Calculated properties

compound & symmetry & system & functional & calculated E_g [eV] & experimental value \\
\hline
orthorhombic IrPS & Pmn21 & - & HSE06 & 1.96 & - \\
MgBi4O8 & P-1 & +2% biaxial strain in the (001) plane & GW (G₀W₀@HSE06) & 2.43 & - \\
NaZnSH & R-3m & - & DSH & 5.10 & - \\
Rh2PtAl3 & P4/mmm & - & vdW-DF3-opt1 & 0.00 & - \\
V2AlC & R-3m & - & rVV10 & 0.00 & V2AlC (MAX phase): band gap 0 eV (metallic, no gap) \\
trigonal Zr3SSe5 & P3m1 & P = 2 GPa & HSE06+D3(BJ) & 0.42 & - \\
monoclinic LaS2 (lanthanum disulfide) & C2/m & - & DD-RSH-CAM & 3.02 & - \\
orthorhombic Ni4ZrHfB4 & Cmmm & sheared by +1.2% between the [001] and [010] axes & r2SCAN & 0.00 & - \\
Cs2CaH2F2 & I4/mmm & at 2 GPa & HSE06 & 4.58 & - \\
La3Zn2Ga & P4/mmm & +1.5% biaxial strain in the (100) plane & r2SCAN & 0.00 & - \\
tetragonal Al2AgLiS4 & I-42m & - & HSE06 & 3.47 & - \\
Cd2Sn3O8 & C2/m & - & HSE06 & 2.92 & - \\
rhombohedral In2Zr2N & R-3m & - & PBEsol & 0.00 & - \\
trigonal MoZrTaS6 & P3m1 & - & mBEEF & 0.00 & - \\
tetragonal Al3Ni2Pt & P4/mmm & - & PBEsol & 0.00 & - \\
monoclinic KHS (potassium hydrogen sulfide) & P21/m & - & GW (G₀W₀@r2SCAN) & 5.93 & - \\
tetragonal BiGa2Co4Nb4Sb & I-4 & - & HSEsol & 1.31 & - \\
Cu2CdSiS2Se2 & C2 & - & HLE17 & 1.53 & - \\
orthorhombic Li2H4O2BrI & Pmm2 & - & evGW@r2SCAN & 7.21 & - \\
monoclinic AgP2 (silver diphosphide) & P21/c & (100) biaxial strain, ε = +2% & HSE06 & 1.38 & - \\
delafossite copper gallium oxide & - & uniaxially strained by +1.6% along [0001] & HISS & 3.28 & unstrained CuGaO2 (R-3m): band gap 2.55 eV (powder, optical absorption) \\
hexagonal SiSn & P63mc & - & r2SCANh & 1.13 & - \\
cubic Fe4V3NbSb4 & P-43m & - & HSE06 & 1.30 & - \\
trigonal NiSrSeO6 & P312 & P = 6 GPa & HSE06 & 3.19 & - \\
InGaAl2N4 & I-42m & +2.4% biaxial strain in the (001) plane & HSE03 & 2.84 & - \\
triclinic CaSrSb4 & P-1 & (001) plane strained biaxially by +1%, remaining dimensions unchanged & PBEsol & 0.00 & - \\
Mo4W5 & P-3m1 & +1.5% shear strain between [1-100] and [0001] & r2SCAN+rVV10+SOC & 0.00 & - \\
tetragonal SrCrO4 (strontium chromate) & I41/amd & fixed CaCrO4 cell & B3LYP & 3.99 & unstrained SrCrO4 (monazite-type, P21/c): band gap 2.45 eV (optical absorption) \\
tetragonal NiIn5 & P4/mmm & - & PBEsol & 0.00 & - \\
hexagonal TlLaSe2 & P63/mmc & - & HSE06 & 2.33 & - \\
orthorhombic PdBaTe & Cmcm & - & PBE0 & 1.27 & - \\
monoclinic GaInCdSe2Te2 & C2 & P = 2 GPa & HSE06 & 1.86 & - \\